crystal  space group  case  functional  remark  result  measured
ScAl3O6  R3  -  BLYP  doubtful  hole effective mass mh* harmonically averaged over directions 1.091 m0  -
Mg3ZnO4  Cmmm  under uniaxial strain of -2.4% in the [010] direction  DFT-PBEsol  -  calculated Eg 3.30 eV  -
arsenic(III) telluride  -  isolated sheet  HSE06@PBE  -  ionization potential (IP) 5.02 eV  -
CdGeSe2  P4mm  -  DFT (LDA)  -  electronic density of states near the Fermi level (within about 0.2 eV) 0.301 states/eV per atom; Fermi velocity averaged over the Fermi surface 4.365 10⁵ m/s  -
MgZnSe2  Cmmm  -  PBE+D3  -  heat of formation -0.89 eV/atom  -
InGa3Al2N6  P3m1  -  DFT-PBEsol  -  unit-cell edge length a 3.210 Å; cell parameter along the c axis 15.75 Å; crystal density 5.460 g/cm^3; mean nearest-neighbour (NN) spacing 1.934 Å  -
calcite-type GaBO3  R-3c  -2.4% biaxial strain in the (0001) plane  DFT-r2SCAN  doubtful  hole effective mass mh* harmonically averaged over directions 1.723 m0  -
CuCd  Pm-3m  +1.5% isotropic strain within the (001) plane  PET-OMat-S (machine-learned potential)  without LO-TO splitting  maximum zone-center phonon frequency (no LO-TO splitting) 154 cm⁻¹  -
lutetium trifluoride  P-3m1  under uniaxial strain of -2.4% in the [0001] direction  DFT-PBE  -  crystal density 7.112 g/cm^3; ⟨ε⊥⟩ 0.238 %  unstrained LuF3 (Pnma): density 8.44 g/cm³
PbHfTa2Se8  Cm  -  DFT-r2SCAN  doubtful  hole effective mass mh* harmonically averaged over directions 1.233 m0  -
carborundum  Pmma  -  DFT-PBE  -  mean atomic volume 10.9 A^3/atom  SiC (24-layer polytype, R3m): volume 10.37 Å³/atom (diffraction)
Ta5Ge3  I4/mcm  [110] axis strained by +1%, remaining dimensions unchanged  DFT-PBE  -  electronic density of states near the Fermi level (within about 0.4 eV) 0.391 states/eV per atom; energy difference ΔE with respect to the unstrained lattice 1.798 meV atom⁻¹; axial stress under uniaxial loading (tensile positive) 3.334 GPa  -
SnHgTiTe4  R3m  -  vdW-DF-C09  doubtful: it includes the strain energy of another functional's geometry  heat of formation -0.30 eV/atom  -
LiCu3Si2  P-3m1  -  AM05  -  mean atomic volume 14.0 A^3/atom  -
CoTe2  P-3m1  -  DFT (LDA)  doubtful: it includes the strain energy of another functional's geometry  relative energy E_rel (reference: Pnnm structure) -7.81 meV atom⁻¹  -
cubic Laves phase MgCu2  -  -  DFT-PBE  -  minimum optical phonon frequency ω_min at the Γ point (imaginary modes negative) 102.4 cm⁻¹  -